First-principles data

TiZrSi (No. 139), +1.2% equibiaxial strain in (001) by DFT (PBEsol) (remark: without LO-TO splitting) → top zone-centre optical mode 342 cm^-1
AuCuLa2 (No. 38) by BEEF-vdW → atomic volume 27 Å³/atom
wurtzite ZnSe (No. 186), +0.5% uniaxial deformation along [11-20] by DFT (r2SCAN) → atomic volume 23 Å³/atom; vs measured: unstrained ZnSe (P63mc): volume = 22.39 Å³/atom (diffraction)
ZnAgGe (No. 216) by AM05 → formation energy from the elements 0.2 eV atom⁻¹
Al4InNAs4 (No. 160) by DFT (r2SCAN) → theoretical density 4.198 g/cm3, mean distance to the closest neighbouring atom 2.306 angstrom, a-axis lattice constant 3.925 angstrom, c lattice constant 47.72 angstrom, Al-site bond distance averaged over the first neighbor shell 2.387 angstrom
Ag2CsCl2I (No. 11) by hybrid DFT (HSE06) → theoretical minimum vertical band gap 3.539 eV, Hill-averaged shear modulus G_H 2.25 GPa, Young's modulus (Voigt–Reuss–Hill average) 6.12 GPa, Poisson's ratio (Hill) 0.359, polycrystalline longitudinal elastic wave velocity v_l 1.560 km s⁻¹, polycrystalline shear wave velocity 0.731 km s⁻¹
SrCaAlTaO6 (F-43m) by hybrid DFT (HSE06) (remark: doubtful: it includes the strain energy of another functional's geometry) → mixing energy relative to Sr2AlTaO6 and Ca2AlTaO6 in the Fm-3m structure 3.039 meV/atom
InPdZr (No. 63) by DFT (r2SCAN) → atomic volume 19 Å³/atom
BaRu2BGe2 (P4/mmm) by DFT (PBEsol) → lowest ω_opt(Γ) (< 0 if imaginary) -95.74 cm^-1
AlZr2 (No. 140) by r2SCAN+SOC → formation energy from the elements -0.4 eV atom⁻¹
SnZnCa2 (No. 123) by DFT (PBEsol) → density of electronic states g(E) within roughly 0.2 eV on either side of the Fermi level 0.375 states/eV per atom, mean Fermi velocity ⟨v_F⟩ 7.062 10⁵ m/s, Hill-averaged shear modulus G_H 24.15 GPa, Young's modulus (Voigt–Reuss–Hill average) 60.36 GPa, second-order elastic constant C11 79.45 GPa, second-order elastic constant C12 4.35 GPa
Hg3SSe2 (No. 156), under 2 GPa by DFT-LDA → atomic volume 26 Å³/atom
ordered In2Se2.5S0.5 (No. 8), -2.4% uniaxial deformation along [010] by rVV10 → theoretical minimum vertical band gap 0.470 eV
In6P4SbAs (No. 8), -1.5% equibiaxial strain in (010) by hybrid DFT (HSE06) → atomic volume 27 Å³/atom
NiCo2Y3 (No. 123) by mBEEF → total magnetic moment per atom 0.2 Bohr magnetons per atom
wurtzite CdSe (P63mc), -1% biaxial strain in the (0001) plane by DFT (PBEsol) → relative change in the (0001) interplanar spacing 0.909 %
MoTaCN (No. 31), lattice parameters set to TaNbCN values by DFT (r2SCAN) → mean distance to the closest neighbouring atom 2.191 angstrom, ⟨d⟩ from the Mo site to its 6 NNs 2.200 angstrom
Ag3Ru3Mo2 (No. 38) by DFT (PBEsol) → bulk modulus B_0 197 GPa
Au3Ca2Si (No. 166), lattice parameters set to Ca2Pd3Si values by DFT (PBEsol) (remark: without LO-TO splitting) → top zone-centre optical mode 341 cm^-1
Ni2LaMgAs2 (No. 164) by TM → formation energy from the elements -0.8 eV atom⁻¹
ordered In0.5Ga0.25Al0.25Sb (No. 82) by DFT (PBEsol) → second-order elastic constant C44 32.30 GPa, highest Γ-point phonon frequency of the simulation cell 306.1 cm^-1, Poisson's ratio (Hill) 0.276, Vickers hardness H_V from an empirical formula 3.792 GPa, polycrystalline longitudinal elastic wave velocity v_l 3.892 km s⁻¹, polycrystalline shear wave velocity 2.167 km s⁻¹
ZrCuAl2 (P4/mmm) by optB88-vdW → density of electronic states g(E) within roughly 0.2 eV on either side of the Fermi level 0.393 states/eV per atom, mean Fermi velocity ⟨v_F⟩ 5.430 10⁵ m/s
AlCsS2 (No. 15) by DD-r2SCANH+SOC → theoretical minimum vertical band gap 5.903 eV
Ge2As2O (No. 36) by DFT-LDA → bulk modulus B_0 33 GPa